DFT results

We ran MACE-MPA-0 (machine-learned potential) on tetragonal Sr2TiNbO6 [I4/m, #87] (biaxial ε∥ = +3%, (001) plane) and found that its volume is 13 Å³ per atom.
We ran GGA-PBE on cubic Mo6PtAl [Pm-3, #200] and found that its density of states within about 0.2 eV of the Fermi level is 0.526 states/eV per atom.
We ran LDA on diamond-structure Pb [Fd-3m] and found that its volume is 37 Å³ per atom. In experiments on Pb (Fm-3m), the volume is 30.33 Å³/atom (diffraction).
We ran GGA-PBEsol on orthorhombic MnFe7B4 [Cmm2, #35] (biaxial ε∥ = +1.2%, (001) plane) and found that its longest distance from Mn to its first shell of neighbours is 2.668 Å and its strain normal to the (001) plane is -0.690 %.
When Ga2SeS [P-3m1] is calculated with PBE+D3(BJ), the volume is 23 Å³ per atom.
We ran PBE+D3 on rhombohedral ordered Ge1.5Si1.5N4 [R3, #146] (uniaxial strain ∥ [0001]: -3.6%, transverse dimensions constant) and found that its mean electron mass is 0.44 electron masses.
When tetragonal MgSr2TeO6 [P4/mmm, #123] is calculated with LDA, the calculated band gap is 0.0 eV.
We ran GGA-PBE on monoclinic Ta2S5 [P2/m, #10] and found that its density of states within about 0.2 eV of the Fermi level is 0.530 states/eV per atom and its energy relative to the C2/m structure is 60.34 meV/atom.
We ran EAM (force field) on Fe2CoPd2 [I4mm] and found that its shear modulus (Hill average) is 47.55 GPa, its Young's modulus (Hill average) is 131.1 GPa, its elastic constant C11 is 219.8 GPa, its elastic constant C12 is 156.2 GPa, its elastic constant C13 is 172.3 GPa and its elastic constant C33 is 184.1 GPa.
When monoclinic ordered Mg0.5Hg0.5Se5 [C2/m, #12] is calculated with SCAN, the calculated band gap is 0.0 eV.
We ran GGA-PBE on monoclinic InScO3 [C2/m, #12] and found that its energy of formation is -2.5 eV per atom.
We ran LDA on Ba2TiSnO6 [P4/mmm] and found that its hole mass (harmonic mean over directions) is 1.305 m_e.